First-principles data

Within rVV10, tetragonal Ag$_{2}$Gd (I4/mmm, tetragonal) is found to have a formation energy of -0.31 eV per atom.

Within PBEsol, CaTe2O5 (P21/c) is found to have a formation energy of -1.69 eV per atom.

Within SCAN, cubic indium monotelluride (Fm-3m, cubic) is found to have a formation energy of -0.33 eV per atom. Experiment gives InTe (I4/mcm) a formation enthalpy of -17.2 kcal/mol (298 K).

α-Ta5Si3 (I4/mcm) was studied in r2SCAN+D4, where its formation energy equals -0.69 eV per atom. When it is measured, the formation enthalpy is -334.7 kJ/mol, or -0.4336 eV/atom (tetragonal, 298 K).

Within PBE0, trigonal ferrous iodide (P-3m1, trigonal) is found to have a formation energy of -0.65 eV per atom. Experiment gives FeI2 (P-3m1) a formation enthalpy of -110 kJ/mol (298 K).

Na2SO3 (P-3) was studied in BEEF-vdW, with its ensemble's spread, where its formation energy equals -1.69 eV per atom. As measured, Na2SO3 (P-3) has a formation enthalpy of -1090 kJ/mol (trigonal, 298 K).

orthorhombic GeTe$_{4}$Zr (Cmc2$_{1}$, orthorhombic) was studied in revPBE+D3, where its formation energy equals -0.53 eV per atom.

PdPb2 (I4/mcm) was studied in r2SCAN+D4, where its formation energy equals -0.22 eV per atom.

orthorhombic potassium ferrite (Pbca, orthorhombic) was studied in optB88-vdW, where its formation energy equals -1.76 eV per atom. Experiment gives it a formation enthalpy of -691 kJ/mol (298 K, thermochemical tables).

BaTe4O9 (C2/c) was studied in B3LYP, where its formation energy equals -1.36 eV per atom.

Within rVV10, inverse spinel magnesium ferrite (Imma, orthorhombic) is found to have a formation energy of -1.89 eV per atom. Measurements on MgFe2O4 (Fd-3m) find a formation enthalpy of -349.9 kcal/mol (298 K).

Within HSE06, tetragonal ytterbium orthovanadate (I4$_{1}$/amd, tetragonal) is found to have a formation energy of -2.98 eV per atom.

CSTi$_{2}$ MAX phase was studied in BEEF-vdW, where its formation energy equals -1.24 eV per atom.

2-manganese tetraphosphide was studied in RPBE, where its formation energy equals -0.32 eV per atom.

zinc blende indium(III) arsenide was studied in HSE06, where its formation energy equals -0.35 eV per atom. In experiments on it, the formation enthalpy is -57.7 kJ/mol, or -0.299 eV/atom (zincblende, 300 K).

Within optB88-vdW, orthorhombic CuRbSe$_{3}$Zr (Cmcm, orthorhombic) is found to have a formation energy of -1.20 eV per atom.

Within BEEF-vdW, CrP4 (C2/c) is found to have a formation energy of -0.26 eV per atom.

Within BLYP, Heusler GaNbNi$_{2}$ is found to have a formation energy of -0.27 eV per atom.

tetragonal cadmium arsenide (I4$_{1}$/acd, tetragonal) was studied in PBE0, where its formation energy equals -0.17 eV per atom. Measurements on it find a formation enthalpy of -56.01 kJ/mol (emf of a molten-salt cell).

Within r2SCAN+D3, hexagonal Ge$_{3}$La$_{5}$ (P6$_{3}$/mcm, hexagonal) is found to have a formation energy of -0.82 eV per atom.

Within r2SCAN, orthorhombic B$_{6}$Na$_{3}$O$_{13}$V (P2$_{1}$2$_{1}$2$_{1}$, orthorhombic) is found to have a formation energy of -2.55 eV per atom.

double perovskite AgBr$_{6}$Cs$_{2}$Tl was studied in rVV10, where its formation energy equals -1.05 eV per atom.

OsGe2 (C2/m) (on the r2SCAN structure) was studied in RPA, where its formation energy equals -0.07 eV per atom.

Within r2SCAN+rVV10, monoclinic disodium octaborate (P2$_{1}$/c, monoclinic) is found to have a formation energy of -2.59 eV per atom. As measured, Na2B8O13 (P21/c) has a formation enthalpy of -1413.2 kcal/mol (298 K).